When the (100) surface of Cs2HfCl4Br2 (C2/m) (19.1 Å film) is calculated with PET-MAD-S 1.6 (machine-learned potential), the surface energy σ is 0.12 J m-2.
We ran HSE06 on a tetragonal Sc3Ru2Pt(1 0 1) slab (P4/mmm, No. 123) (d_slab = 12.2 Å) and found that its electronic DOS in a window of about ±0.2 eV centered on the Fermi energy is 0.342 states/eV per atom.
We ran r2SCAN+SOC on a Li atom occupying a Ga lattice site (LiGa) in tetragonal ordered Mg7In0.5Ga0.5 (P4/mmm, No. 123) (substituted fraction x = 1/4) (remark: doubtful: it includes the strain energy of another functional's geometry) and found that its substitution energy E_sub is 0.38 eV.
When monoclinic In2SbSe (C2/m, No. 12) is calculated with PBEsol, the mean atomic volume is 25.8 Å³ per atom.
When a Br atom occupying a Se lattice site (BrSe) (site 1 of 7) in trigonal ordered PtS0.25Se1.75 (P3m1, No. 156) (substituted fraction x = 1/21) is calculated with r2SCAN+rVV10+SOC, the electronic DOS in a window of about ±0.4 eV centered on the Fermi energy is 0.271 states/eV per atom.
When the (100) surface of YHOSe (P21/m) (10.3 Å film) is calculated with r2SCAN+D3(BJ), the computed band-gap energy is 2.67 eV.
When a tetragonal Y5Bi4Se(1 0 0) slab (I4/m, No. 87) (d_slab = 19.4 Å) is calculated with PBEsol, the surface energy σ is 0.81 J m-2.
When rhombohedral V4Cr (R-3m, No. 166) is calculated with PBEsol, the c33 is 272.3 GPa, the c44 is 74.42 GPa, the Poisson's ratio (Voigt–Reuss–Hill average) is 0.412, the longitudinal wave velocity of the polycrystalline aggregate is 6.248 km/s, the v_t (polycrystal) is 2.417 km/s and the Debye temperature (elastic) is 351.4 K.
When a monoclinic MgCd3S3Se(0 1 0) slab (Cm, No. 8) (d_slab = 10.3 Å) is calculated with MS1 (remark: doubtful: it includes the strain energy of another functional's geometry), the surface energy σ is 0.41 J m-2.
We ran HISS on Fe3Si (Fm-3m) and found that its electronic DOS in a window of about ±0.4 eV centered on the Fermi energy is 0.553 states/eV per atom, its spin polarisation of the electronic states near the Fermi level is -63.64 % and its largest single-site spin moment (m_max) is 3.056 Bohr magnetons. In the lab, it shows an ordered moment of 1.35 μB (DO3 ordered, for Fe, polarized neutron diffraction).
We ran OFR2 on a Re atom occupying a Ti lattice site (ReTi) in anti-CdI2-type Ti2O (P-3m1, No. 164) (substituted fraction x = 1/18) (remark: doubtful: it includes the strain energy of another functional's geometry) and found that its substitution energy E_sub is 2.63 eV.
We ran HSE06 on a (101) film of TiAg (about 14 Å thick, with Au for the outermost Ag) and found that its electronic DOS in a window of about ±0.2 eV centered on the Fermi energy is 0.451 states/eV per atom.
We ran TM on Ru2Al3Ga (C2) and found that its formation energy is -0.66 eV/atom.
When rhombohedral BaTi4S8 (R-3m, No. 166) is calculated with HSE06, the B_0 is 45 GPa.
When a neutral N vacancy defect (VN) (next to 3 In and 3 Y) in trigonal YSc3In2N6 (P-3m1, No. 164) (36-atom supercell, elemental reference states) is calculated with HSE06 (remark: doubtful: it includes the strain energy of another functional's geometry), the E_f is 2.99 eV.
We ran r2SCAN+rVV10 on a Cl atom occupying a Te lattice site (ClTe) (site 6 of 7) in trigonal ScGeSb3Te7 (P3m1, No. 156) (substituted fraction x = 1/28) and found that its unit cell dimension a is 4.237 Å, its lattice constant c is 23.99 Å, its avg. dopant–NN distance (6 neighbors) is 3.147 Å and its ΔV_atom/V_atom is -0.347 %.
We ran HSE06 on Cd substituting for Y in AlB2-type YB2 (P6/mmm) (1 in 8) and found that its electronic DOS in a window of about ±0.4 eV centered on the Fermi energy is 0.203 states/eV per atom.
We ran PBEsol on a monoclinic Cs4RhO4(0 1 0) slab (C2/m, No. 12) (d_slab = 13.2 Å) and found that its surface energy σ is 0.43 J m-2.
We ran PBEsol on the (10-10) surface of SrAl (P63/mmc) (7.7 Å film) and found that its electronic DOS in a window of about ±0.2 eV centered on the Fermi energy is 1.232 states/eV per atom.
We ran HSE12s on a 2D slab of monoclinic AsSe2 (C2/m, No. 12) (thickness 1 layer) and found that its ionization potential is 5.41 eV.
When an O atom occupying a F lattice site (OF) in tetragonal Cs3H2F (I4/mmm, No. 139) (substituted fraction x = 1/5) is calculated with r2SCAN, the net spin magnetisation per cell is 0.997 Bohr magnetons and the largest single-site spin moment (m_max) is 0.711 Bohr magnetons.
We ran HSE06 on a neutral In antisite on the Ga site (InGa) (site 2 of 3) in monoclinic In3Ga3PAs5 (Pm, No. 6) (periodic cell with 24 atoms) and found that its computed largest gap near E_F is 0.934 eV and its computed gap between the highest occupied and lowest unoccupied levels is 0.934 eV.
We ran PET-OMAD-S (machine-learned potential) on NaLiB2C2 (Pmm2) and found that its isotropic shear modulus μ (Hill approximation) is 87.81 GPa, its isotropic Young's modulus in the Voigt–Reuss–Hill (VRH) scheme is 217.0 GPa, its ΔH_mix relative to NaBC (P-6m2) and LiBC (P-6m2) is 41.76 meV atom⁻¹, its Poisson's ratio (Voigt–Reuss–Hill average) is 0.235, its longitudinal wave velocity of the polycrystalline aggregate is 10.24 km/s and its v_t (polycrystal) is 6.022 km/s.
We ran r2SCAN+rVV10 on a Ge atom occupying a Bi lattice site (GeBi) in tetragonal BiAlO3 (P4mm, No. 99) (substituted fraction x = 1/8) and found that its substitution energy E_sub is 1.49 eV.
When In substituting for Zn in Ba4Au3Zn (Pmm2) (1 in 4) is calculated with LDA (remark: doubtful: it includes the strain energy of another functional's geometry), the substitution energy E_sub is -0.63 eV.
We ran PBEsol on a trigonal CrWCN(11-20) slab (P3m1, No. 156) (d_slab = 8.4 Å) and found that its workfunction is 4.68 eV.
We ran r2SCAN on a Ge atom occupying a Si lattice site (GeSi) in hexagonal CoAl6Si2 (P-62m, No. 189) (Ge doping level: 8.33%) and found that its unit cell dimension a is 6.561 Å, its lattice constant c is 3.656 Å, its avg. dopant–NN distance (9 neighbors) is 2.715 Å and its ΔV_atom/V_atom is 0.172 %.
When the (101) surface of Nb3IrPt2 (P4/mmm) (8.2 Å film) is calculated with r2SCAN, the electronic DOS in a window of about ±0.2 eV centered on the Fermi energy is 0.864 states/eV per atom.
We ran HSE06 on a hexagonal RbNiBr3(11-20) slab (P6_3/mmc, No. 194) (d_slab = 7.2 Å) (remark: not the ground state) and found that its computed band-gap energy is 3.52 eV.
We ran HSE06 on BaCuGe3 (Fmm2) and found that its computed band-gap energy is 0.00 eV.
We ran r2SCAN+D4 on monoclinic Ba2Sr8Mg (C2/m, No. 12) and found that its electronic DOS in a window of about ±0.4 eV centered on the Fermi energy is 1.360 states/eV per atom.
When an As atom occupying a S lattice site (AsS) (site 2 of 4) in trigonal MgZn3S2Se2 (P3m1, No. 156) (substituted fraction x = 1/12) is calculated with r2SCAN, the substitution energy E_sub is 2.52 eV.